Simulation summary

r2SCAN gives MgAu2Sn [Fm-3m] an energy of formation of -0.27 eV/atom. TASK predicts that Li3RhO4 [Cmmm] (-2% (010) biaxial strain) has a net moment of 0.00 μB/atom. PET-OMat-S (machine-learned potential) predicts that TiSi3C4 [Amm2] has an energy of formation of -0.11 eV/atom. r2SCAN50 gives LiInSe2 [P-4m2] (on the lattice of LiGaSe2) a theoretical smallest direct gap of 5.187 eV. In the lab, unstrained LiInSe2 (Pna21) shows a band gap of 2.83 eV (300 K, UV-vis-NIR transmission). r2SCAN+SOC gives Zr2Au3In2 [R-3m] a density of states within about 0.2 eV of the Fermi level of 0.602 states/eV per atom. HSE06 gives SnB2TiS6 [R-3] (ε_biax = +1% in the (0001) plane, all other strains zero) (remark: without LO-TO splitting) a top optical phonon of 818 cm-1. HSEsol gives ScAlB4 [P6/mmm] (superlattice with 1/1 periodicity) a density of states within about 0.4 eV of the Fermi level of 0.147 states/eV per atom. HSE06 predicts that MnBeZn2O4 [I-42m] (-2.4% uniaxial strain along [110]) has a largest spin moment on one atom of 4.239 μB, an energy relative to the unstrained cell of 2.952 meV/atom and a uniaxial stress, positive in tension of -3.684 GPa. PBEsol predicts that Cs2WBr6 [Fm-3m] has a shear modulus (Hill average) of 6.70 GPa, a Young's modulus (Hill average) of 17.07 GPa, an elastic constant C11 of 19.01 GPa, an elastic constant C12 of 9.38 GPa, an elastic constant C44 of 8.35 GPa and a Poisson's ratio (Hill average) of 0.274. r2SCAN predicts that TlZnInI2Br4 [C2] has a lowest optical phonon at the zone centre (negative if imaginary) of 30.14 cm⁻¹, a mean electronic relative permittivity of 4.196 and a long-wavelength refractive index (mean over directions) of 2.049. PBEsol predicts that CaSc2Te3 [P-3m1] has an energy of formation of -1.32 eV/atom. HSE06+D3 gives SbNS2Cl6 [Immm] (external pressure of 1.5 GPa) a longest distance from S to its first shell of neighbours of 1.473 Å and a change in volume of -10.62 %. PBEsol predicts that KBr2 [C2/m] has a theoretical band gap of 2.16 eV. PET-OMat-S (machine-learned potential) predicts that Ti2Ta4CN5 [P3m1] has a bulk modulus of 292 GPa. MACE-MPA-0 (machine-learned potential) predicts that ZrTaNb2N4 [Pmm2] (remark: without LO-TO splitting) has a top optical phonon of 637 cm-1. HSE12 predicts that HfZrSe2Te2 [P-3m1] has a density of states within about 0.2 eV of the Fermi level of 0.137 states/eV per atom. PET-OMat-S (machine-learned potential) predicts that MgZn2S2Te [P3m1] has a lowest optical phonon at the zone centre (negative if imaginary) of 42.63 cm⁻¹, a mean lattice thermal conductivity at 300 K of 6.756 W/(m K), a lattice thermal conductivity across the c axis at 300 K of 7.577 W/(m K), a lattice thermal conductivity along the c axis at 300 K of 5.114 W/(m K) and a mean lattice thermal conductivity at 300 K with a single isotope of each element of 6.949 W/(m K). PBEsol predicts that ordered Ga0.25Al0.75N [P3m1] (external pressure of 5 GPa) has a theoretical band gap of 3.48 eV. In experiments on Ga0.25Al0.75N (alloy, P63mc), the band gap is 5.2 eV (film, doped, 295 K, photoluminescence). HSE06 gives BiGaSeO6 [P312] a theoretical smallest direct gap of 3.033 eV. PET-OMat-S+D3(BJ) (machine-learned potential) predicts that SnSe2 [P-4m2] has a volume of 29.4 Å³/atom. Experiment gives SnSe2 (P-3m1) a volume of 25.73 Å³/atom (diffraction). LDA predicts that CoNi2 [I4/mmm] (-0.5% (001) biaxial strain) has a net moment of 1.01 μB/atom. PBEsol gives ordered Mg0.4Zn0.4Cd0.2S0.4Te0.6 [Cm] a longitudinal speed of sound in a polycrystal of 3.997 km/s, a transverse speed of sound in a polycrystal of 1.985 km/s and an elastic Debye temperature of 220.9 K. r2SCAN predicts that BaSr2CaO4 [Cmmm] (-0.8% biaxial strain in the (001) plane) has a volume of 17.1 Å³/atom. PET-OMat-S (machine-learned potential) predicts that MgSnAsSb [R3m] has a volume of 31.9 Å³/atom. PBEsol predicts that MoTi3Si4 [Pmm2] has a density of states within about 0.2 eV of the Fermi level of 0.514 states/eV per atom, a shear modulus (Hill average) of 79.49 GPa, a Young's modulus (Hill average) of 204.5 GPa, a Poisson's ratio (Hill average) of 0.286, a longitudinal speed of sound in a polycrystal of 7.257 km/s and a transverse speed of sound in a polycrystal of 3.970 km/s. WC+SOC predicts that BaRu2Sb2 [I4/mmm] has a density of states within about 0.2 eV of the Fermi level of 0.384 states/eV per atom. MS2 predicts that HP3-SiS2 (+3.38% [110]/[001] shear strain) has a theoretical band gap of 3.63 eV. PBEsol gives CdBe6S7 [R3m] an energy of formation of -0.98 eV/atom. WC gives LaRhZnGe2 [I-4m2] a density of states within about 0.2 eV of the Fermi level of 0.547 states/eV per atom. PET-OMAD-S (machine-learned potential) predicts that Ca3Se2Te [P-3m1] has a shear modulus (Hill average) of 29.96 GPa, a Young's modulus (Hill average) of 73.59 GPa, an elastic constant C11 of 82.48 GPa, an elastic constant C12 of 22.72 GPa, an elastic constant C13 of 29.99 GPa and an elastic constant C33 of 75.82 GPa. rVV10+SOC predicts that TiMo2S4Se2 [P-3m1] has a density of states within about 0.2 eV of the Fermi level of 0.480 states/eV per atom. revTPSS gives MgVO3 [Cmcm] (+0.8% biaxial strain in the (100) plane) a net moment of 0.20 μB/atom.